DFT results

Within r²SCAN+D3(BJ), C20H14N2S6 (P21/c, #14) (at a pressure of 3 GPa) is found to have a volume of 10.1 Å³ per atom. In the lab, C20H14N2S6 (P21/c) at ambient pressure shows a volume of 12.11 Å³/atom (271 K, diffraction).
Si3Ge6C (R3m, #160) (+2% [0001] uniaxial strain) was studied in GGA-PBEsol, where its volume equals 20.0 Å³ per atom.
Au8Zn2Ga (C2/m, #12) was studied in HSE, where its volume equals 16.8 Å³ per atom.
Within GGA-PBEsol, In3Sn4 (C2/m, #12) is found to have a volume of 28.5 Å³ per atom.